SnGaBO4 [Pnma] by revTPSS (remark: doubtful: it includes the strain energy of another functional's geometry) => formation energy -1.94 eV/atom
β-PbO [Pbcm], at 1 GPa by r2SCAN+rVV10 => volume 18.6 Å³/atom [observed: PbO (Pbcm) at ambient pressure: volume = 19.08 Å³/atom (diffraction)]
AlCr$_{2}$O$_{6}$Sc [R3], [0001] axis strained by +1.6%, remaining dimensions unchanged by PBEsol+DMFT => computed band gap 2.62 eV
GaHf$_{4}$N$_{2}$Sc [P$\bar{6}$m2], uniaxial strain ε = +2% along [1$\bar{1}$00] by r²SCAN => computed band gap 0.00 eV
BaSr$_{4}$Y$_{4}$ [I4/mmm] by PBEsol => density 3.926 g/cm³, mean distance to the nearest neighbour 3.743 Å, lattice constant a 11.49 Å, lattice constant c 5.403 Å, mean distance from the Y site to its 12 nearest neighbours 3.810 Å
As$_{2}$GaIn [Cmmm] by PBEsol => formation energy 0.15 eV/atom
fcc W by vdW-DF-cx => volume 16.2 Å³/atom [observed: W (Im-3m): volume = 15.85 Å³/atom (diffraction)]
cubic spinel Ga$_{2}$O$_{4}$Zn by M08-HX => computed band gap 8.00 eV
Co$_{4}$Mn$_{3}$Sn [P4/mmm] by SevenNet-l3i5 (machine-learned potential) => shear modulus (Hill average) 68.53 GPa, Young's modulus (Hill average) 169.2 GPa, elastic constant C11 165.4 GPa, elastic constant C12 77.84 GPa, elastic constant C13 81.55 GPa, elastic constant C33 145.4 GPa
BaLi4Sb2 [R-3m], +4.5% shear strain between [0001] and [11-20] by PET-OMat-S+D3(BJ) (machine-learned potential) => energy relative to the unstrained cell 2.630 meV/atom, shear stress 0.793 GPa
CuO$_{4}$RbW [I$\bar{4}$], biaxially strained by +1.5% in the (001) plane by HSE06 => lattice constant a 6.004 Å, lattice constant c 7.765 Å, density 4.708 g/cm³, mean distance to the nearest neighbour 2.006 Å, shortest distance from Rb to its first shell of neighbours 3.065 Å, longest distance from Rb to its first shell of neighbours 3.203 Å
chalcopyrite GaLiTe$_{2}$ by PBEsol => static dielectric constant 10.0
TaI5 [P-1], at 6 GPa by PET-OMat-S+D3(BJ) (machine-learned potential) => volume 30.3 Å³/atom
As$_{2}$Cd$_{2}$Sr [P$\bar{3}$m1], uniaxial strain ε = +0.8% along [0001] by HSE06@PBE => computed smallest direct gap 0.767 eV
S$_{3}$Te$_{5}$Zr$_{4}$ [Cm] by r2SCAN+D3(BJ) (remark: doubtful: the average over energy may be far from the value at the Fermi level itself, and can even change the other way) => density of states within about 0.4 eV of the Fermi level 0.177 states/eV per atom
O$_{6}$SrTa$_{2}$ [P4/mmm] by MN12-L => computed smallest direct gap 3.557 eV [observed: O6SrTa2 (orthorhombic, Pnma): band gap = 4.4 eV]
NiO$_{3}$Se [Pnma], biaxially strained by -1.5% in the (001) plane by PBEsol (remark: not the ground state; doubtful) => electron effective mass 1.89 m_e
Co$_{3}$Cr$_{2}$ [I4/mmm] by PBEsol (remark: doubtful) => magnetic moment 0.10 μB/atom
Ti5Mo3 [P4/mmm], -0.75% uniaxial strain along [001] by r²SCAN => mean transverse strain 0.266 %
Se$_{12}$Ti$_{3}$Zr [Cm] by HSE06+D3 => lattice constant a 10.61 Å, lattice constant b 7.179 Å, lattice constant c 10.22 Å, density 5.507 g/cm³, mean distance to the nearest neighbour 2.455 Å, β of the conventional cell 113.6 °
SSeSn$_{2}$, two-dimensional crystal, ε$_{biax}$ = +1.5% in plane by PET-MAD-S 1.6 (machine-learned potential) (remark: doubtful: it relaxed to a cell whose proportions differ from the given one's by over 8%) => energy relative to the unstrained cell 2.490 meV/atom, mean in-plane stress, positive in tension 0.553 N/m
AlRu$_{7}$ [P2/m] by SevenNet-0 (machine-learned potential) => volume 14.0 Å³/atom
Al$_{5}$CrTi$_{6}$ [P2/m] by PBEsol => volume 15.4 Å³/atom
GeO$_{4}$Sc$_{6}$Sn [C2/m] by PBEsol => density of states within about 0.4 eV of the Fermi level 0.465 states/eV per atom